Experiment gives unstrained CaCN2 (R-3m) a volume of 14.54 Å³/atom (diffraction). According to PBEsol, rhombohedral CaCN$_2$ (space group No. 166) (+0.5% biaxial strain in the (0001) plane) has a volume of 14 Å³ per atom.

According to PBEsol, cubic TiLaO$_3$ (space group No. 221) (-2.4% biaxial strain in the (001) plane) has a density of states within about 0.2 eV of the Fermi level of 0.364 states/eV per atom and a mean in-plane stress, positive in tension of -10.18 GPa.

According to LDA, monoclinic lead cadmium selenide (PbCd$_3$Se$_4$) (space group No. 8) (+2.4% biaxial strain in the (100) plane, other dimensions held) (remark: doubtful) has an energy relative to the unstrained cell of 8.378 meV/atom.

According to CHGNet 0.3.0+D3(BJ) (machine-learned potential), trigonal Ga$_3$P$_2$As (space group No. 156) (-1.6% biaxial strain in the (0001) plane) has a volume of 21 Å³ per atom.

According to PBE, trigonal magnesium tin nitride (MgSnN$_2$) (space group No. 156) (-0.8% biaxial strain in the (11-20) plane) has an energy relative to the unstrained cell of 1.285 meV/atom and a mean in-plane stress, positive in tension of -1.680 GPa.

According to LDA, trigonal GaInPAs (space group No. 156) (+2.25% uniaxial strain along [0001]) has a volume of 24 Å³ per atom.

At the SevenNet-0 (machine-learned potential) level, orthorhombic GeAs$_2$STe$_3$ (space group No. 44) (remark: doubtful: it relaxed to a cell whose proportions differ from the given one's by over 8%; without LO-TO splitting) shows a top optical phonon of 193 cm⁻¹.

According to r2SCAN, orthorhombic strontium lanthanum tantalum oxide (Sr$_2$LaTaO$_6$) (space group No. 25) (remark: doubtful: it includes the strain energy of another functional's geometry) has an energy of formation of -3.2 eV per atom.

At the AM05 level, tetragonal lead bismuth scandium telluride (PbBiScTe$_4$) (space group No. 119) (on the lattice of PbBiGaTe4) shows a calculated band gap of 0.0 eV.

According to PBEsol, Ga2AlSb3 (space group P3m1) has a lattice constant a of 4.332 Å, a lattice constant c of 10.61 Å, a density of 5.120 g/cm³ and a mean distance to the nearest neighbour of 2.649 Å.

At the PET-OMat-S (machine-learned potential) level, tetragonal cadmium mercury telluride (CdHgTe$_2$) (space group No. 123) shows a volume of 29 Å³ per atom.

At the PBE level, SnBaF₆ (space group R-3) (+1.5% (0001) biaxial strain) (remark: doubtful: the cell may not be fully relaxed) shows a hole mass (harmonic mean over directions) of 4.566 m_e, an energy relative to the unstrained cell of 2.031 meV/atom and a mean in-plane stress, positive in tension of 1.117 GPa.

At the r2SCAN level, tetragonal potassium lanthanum titanium oxide (KLaTi$_2$O$_6$) (space group No. 123) shows an energy of formation of -3.4 eV per atom.

Experimentally, NaTaO3 (Pnma) has a volume of 11.74 Å³/atom (diffraction). According to PBE, orthorhombic sodium tantalum oxide (NaTaO$_3$) (space group No. 38) has a volume of 13 Å³ per atom.

According to PBEsol+D3(BJ), trigonal magnesium cadmium zinc oxide (Mg$_3$CdZn$_2$O$_6$) (space group No. 156) has a calculated band gap of 0.9 eV.

According to MACE-MPA-0+D3(BJ) (machine-learned potential), SnPtS4 (space group P-3m1) has a volume of 21 Å³ per atom.

According to PBE, tetragonal lithium scandium manganese oxide (LiScMn$_2$O$_4$) (space group No. 123) (remark: not the ground state) has a density of states within about 0.2 eV of the Fermi level of 0.283 states/eV per atom, a spin polarisation near the Fermi level of -60.68 % and a largest spin moment on one atom of 3.018 μB.

According to MACE-MPA-0 (machine-learned potential), CeYIr6B4 (space group P6/mmm) has an elastic constant C44 of 125.1 GPa.

According to PBEsol, monoclinic scandium aluminum indium nitride (Sc$_3$Al$_2$InN$_6$) (space group No. 12) (+1.5% biaxial strain in the (001) plane) has a volume of 11 Å³ per atom.

At the rev-vdW-DF2 level, Ga5P2As3 (space group R3m) shows a volume of 23 Å³ per atom.

At the PBE+D3(BJ) level, Al5P4As (space group Imm2) (-3% uniaxial strain along [100], other dimensions held) (remark: doubtful) shows a mean electron mass of 0.33 electron masses.

According to PBEsol, NbWCo4 (space group F-43m) (+3% uniaxial strain along [001]) has a density of 11.79 g/cm³, a mean distance to the nearest neighbour of 2.436 Å, a shortest distance from Co to its first shell of neighbours of 2.297 Å, a longest distance from Co to its first shell of neighbours of 2.357 Å and a mean transverse strain of -0.968 %.

At the PBE level, YCd4SbO4 (space group P4/mmm) (at 2.5 GPa) shows a lowest optical phonon at the zone centre (negative if imaginary) of 32.21 cm⁻¹.

At the PBE+D3(BJ) level, rhombohedral ScSb$_3$Se$_2$Te$_4$ (space group No. 160) shows a calculated smallest direct gap of 0.444 eV.

In experiments on BiNbO4 (P-1), the volume is 13.55 Å³/atom (diffraction). At the MACE-MPA-0+D3(BJ) (machine-learned potential) level, triclinic bismuth niobium oxide (BiNbO$_4$) (space group No. 2) shows a volume of 14 Å³ per atom.

According to optB88-vdW, a 2D sheet of tin selenide (SnSe$_2$) (+6% biaxial strain in its plane) has an energy relative to the unstrained cell of 62.21 meV/atom and a mean in-plane stress, positive in tension of 3.381 N/m.

According to MACE-MPA-0 (machine-learned potential), tetragonal iron zirconium silicide (Fe$_2$ZrSi$_2$) (space group No. 139) (-2.4% biaxial strain in the (001) plane) has a volume of 14 Å³ per atom.

According to PBE+D3(BJ), a sheet of Sb2SSeTe (+3% biaxial strain in its plane) has an energy relative to the unstrained cell of 13.83 meV/atom and a mean in-plane stress, positive in tension of 2.456 N/m.

According to PBE+D3(BJ), rhombohedral BiSbSe$_2$Te (space group No. 160) (-1% uniaxial strain along [1-100]) has a volume of 29 Å³ per atom.

According to PBE+D3(BJ), BiAsSe2Te (space group R3m) has a density of 7.100 g/cm³, a mean distance to the nearest neighbour of 2.807 Å, a lattice constant a of 4.044 Å, a lattice constant c of 28.21 Å and a mean distance from the As site to its 6 nearest neighbours of 2.820 Å.

According to PBE+D3(BJ), Al2SbAs (space group P-4m2) (remark: without LO-TO splitting) has a top optical phonon of 364 cm⁻¹.

At the PBE level, rhombohedral lithium magnesium manganese oxide (Li$_2$MgMn$_3$O$_8$) (space group No. 166) (-2.4% biaxial strain in the (0001) plane, other dimensions held) shows a calculated band gap of 0.8 eV.